Simulation summary

CrNi5Zn4 intermetallic [#123], (110)-oriented surface, 3.6 Å thick by HSEsol => density of states within about 0.2 eV of the Fermi level 0.475 states/eV per atom
CaWO4 [P2/c] by PET-OMat-S+D3(BJ) (machine-learned potential) => volume 13.2 Å³ per atom [measured: CaWO4 (I41/a): volume 13.03 Å³/atom (diffraction)]
V2Pt3 intermetallic [#139], (110)-oriented surface, 7.6 Å thick by DFT-HSE06 => calculated band gap 0.00 eV
TiV3O8 (titanium vanadium oxide) [#6], chromium dopant on a vanadium site (site 1 of 3), 1/6 substitution by DFT-HSE06 => calculated gap between filled and empty levels 2.160 eV, net spin moment of the cell 7 μB, largest spin moment on one atom 2.719 μB
chalcopyrite ZnGeP2 [I-42d], Se substituting for Ge, 10% Se by DFT-HSE06 => calculated widest gap near the Fermi level 1.073 eV, calculated gap between filled and empty levels 1.073 eV [measured: undoped ZnGeP2 (chalcopyrite, I-42d): band gap 2.2 eV (0 K, direct)]
Hf2C (hafnium carbide) [#227], (001)-oriented surface, 13.8 Å thick by DFT-r2SCAN => mean distance to the nearest neighbour 2.240 Å, distance between the film's outermost nuclei 11.67 Å, shortest distance between two atoms 2.214 Å
La4N2O3 [C2/m] by EV93 => calculated band gap 2.10 eV
RuNi4Al5 intermetallic [#123], (101)-oriented surface, 11.4 Å thick by r2SCAN+rVV10 => surface energy 2.83 J/m²
YInIr2O7 [Imma] by DFT-PBEsol => mean distance from In to its 8 nearest neighbours 2.342 Å
NiAgCu2In8 [C222], Co substituting for Cu (next to 8 In and 2 Ni), 1 in 6 by r2SCAN+rVV10 => substitution energy 0.35 eV
Rb2K2CdP2 (rubidium potassium cadmium phosphide) [#166], (11-20)-oriented surface, 8.7 Å thick by SG4 (remark: doubtful: it includes the strain energy of another functional's geometry) => surface energy 0.26 J/m²
BeZn3Se4 (beryllium zinc selenide) [#121], (100)-oriented surface, 8.3 Å thick by HSEsol => ionization potential 6.53 eV